DFT results

crystal, symmetry, case, functional, remark, result, measured
ScB₂N₃, P3m1, -, GGA-PBEsol, -, lowest optical-branch frequency at the BZ center (negative for an imaginary mode) -127.8 cm^-1, -
Si₂GeO₆, C222, -, SevenNet-0+D3(BJ) (machine-learned potential), -, cell volume per atom 14.7 Å³/atom, -
In₆GaAs₇, R3m, "+1% (0001) biaxial strain, out-of-plane dimension fixed", GGA-PBE, -, average nearest-neighbour interatomic distance 2.655 Å; shortest As–neighbor distance in the first coordination shell 2.505 Å; maximum first-shell bond length around arsenic 2.695 Å, -
rock-salt GeS, Fm-3m, -, rev-vdW-DF2, -, E_f -0.35 eV atom⁻¹, "GeS (orthorhombic, Pnma): formation enthalpy -69 kJ/mol"
24R-SiC, -, "+2.4% (0001) biaxial strain, out-of-plane dimension fixed", GGA-PBE, -, theoretical bandgap energy 1.62 eV, "unstrained SiC (24-layer polytype, R3m): band gap 2.73 eV (optical)"
zinc-blende AlAs, F-43m, +0.75% uniaxial deformation along [111], WC, -, mh* (harmonic average over directions) 0.229 m_e, -
rhombohedral GeTe, -, -, rev-vdW-DF2, -, E_f -0.11 eV atom⁻¹, "formation enthalpy -49.5 kJ/mol (powder, 298 K)"
ordered Ba₀.₅Sr₀.₅HfO₃, Fm-3m, -, SevenNet-l3i5 (machine-learned potential), -, shear modulus (VRH average) 97.89 GPa; VRH-averaged elastic modulus E 244.2 GPa; elastic constant C11 322.5 GPa; elastic constant C12 80.02 GPa; elastic constant C44 84.81 GPa; Voigt-Reuss-Hill Poisson ratio ν_VRH 0.247, -
NaP, P4/mmm, -, GGA-PBE, -, density of states within about 0.2 eV of the Fermi energy 0.281 states/eV per atom, -
LiCuIn₂Te₄, I-4, -, optB88-vdW, -, effective mass of electrons 0.09 m_e, -
Sn2GeSeTe2, P3m1, -, GGA-PBE, -, lowest optical-branch frequency at the BZ center (negative for an imaginary mode) 48.67 cm^-1, -
Li₈GeO₆, P6₃cm, -, r²SCAN, -, bulk modulus B0 82 GPa, -
HfSSe, P3m1, +4.5% shear strain between [0001] and [1-100], r2SCAN+rVV10, without LO-TO splitting, highest-frequency Γ mode without LO–TO splitting 308 cm^-1, -
HfTi₃CN, Amm2, -1% uniaxial deformation along [100], GGA-PBEsol, -, density of states within about 0.2 eV of the Fermi energy 0.561 states/eV per atom; strain energy 1.621 meV/atom; uniaxial stress (tension positive) -3.660 GPa, -
CaCuH₃, Pm-3m, -, r²SCAN, -, cell volume per atom 9.3 Å³/atom, -
SnMoS3Se, P3m1, -, rev-vdW-DF2, -, E_f -0.48 eV atom⁻¹, -
BaNiS₂, P4/nmm, +1% uniaxial deformation along [001], GGA-PBE, -, cell volume per atom 22.1 Å³/atom, unstrained BaNiS2 (P4/nmm): volume 21.82 Å³/atom (diffraction)
K₂NaMnF₆, I4/mmm, -, GGA-PBE, -, net magnetic moment μ 0.40 Bohr magnetons per atom, -
Sr₂MnO₄, I4/mmm, ε_biax = +0.8% in the (001) plane, CHGNet 0.3.0 (machine-learned potential), -, strain energy 0.629 meV/atom; ⟨σ∥⟩ (tension positive) 0.917 GPa, -
NbP, P63/mmc, -, GGA-PBEsol, -, density ρ 6.636 g cm⁻³; average nearest-neighbour interatomic distance 2.523 Å; unit-cell parameter a 3.270 Å; cell length c 6.694 Å; d_min(Nb–any atom) 2.523 Å, NbP (I41md): density 6.504 g/cm³ (X-ray)
NaLaZr₂O₆, P4/mmm, -, GGA-PBEsol, doubtful, mh* (harmonic average over directions) 1.652 m_e, -
Li₂SbNbO₆, P4/mmm, -, SCAN, -, effective mass of electrons 0.27 m_e, -
NaFeAs, P4/nmm, ε_biax = +1.2% in the (001) plane, GGA-PBEsol, -, cell volume per atom 17.3 Å³/atom, -
cubic BaZrO₃, -, -, HSE06@PBE, -, theoretical bandgap energy 4.99 eV, "band gap 4.97 eV (powder, 295 K, diffuse reflectance)"
ordered Zr₀.₅Ti₀.₅Si, Pmmm, at a pressure of 16 GPa, GGA-PBEsol, -, cell volume per atom 14.3 Å³/atom, -
Ga3ScAl2N6, P31m, +0.5% biaxial strain in the (0001) plane, GGA-PBEsol, -, effective mass of electrons 0.23 m_e, -
GeSi₃C₃Sn, Cm, ε_biax = +1% in the (100) plane, r²SCAN, -, cell volume per atom 14.1 Å³/atom, -
ZrTi3O8, P2/m, +1.5% biaxial strain in the (100) plane, GGA-PBE, -, unit-cell parameter a 4.614 Å; unit-cell edge length b 3.102 Å; cell length c 9.557 Å; density ρ 4.405 g cm⁻³; average nearest-neighbour interatomic distance 1.993 Å; shortest O–neighbor distance in the first coordination shell 1.977 Å, -
HfSn3O8, Cmmm, at 4.5 GPa, CHGNet 0.3.0 (machine-learned potential), -, cell volume per atom 11.0 Å³/atom, -
In₃PAs₂, Imm2, -, GGA-PBEsol, -, E_f -0.20 eV atom⁻¹, -
Co, Fm-3m, -, GGA-PBE, -, density of states within about 0.2 eV of the Fermi energy 1.173 states/eV per atom; mean Fermi velocity ⟨vF⟩ 3.730 10⁵ m/s; spin polarisation of the electronic states near the Fermi level -73.61 %; maximum atom-resolved spin moment 1.688 Bohr magnetons; shear modulus (VRH average) 104.9 GPa; VRH-averaged elastic modulus E 271.2 GPa, "Young's modulus 199.7 GPa (β (fcc), 298 K); Co (P63/mmc): shear modulus 80 GPa (298 K); Co (cubic close-packed (fcc), nanocrystalline, Fm-3m): ordered moment 1.8 μB (film, 21.6 nm, for Co, 300 K, SQUID magnetometry)"
KMgLaH6, P3m1, -, HSE, -, theoretical bandgap energy 3.73 eV, -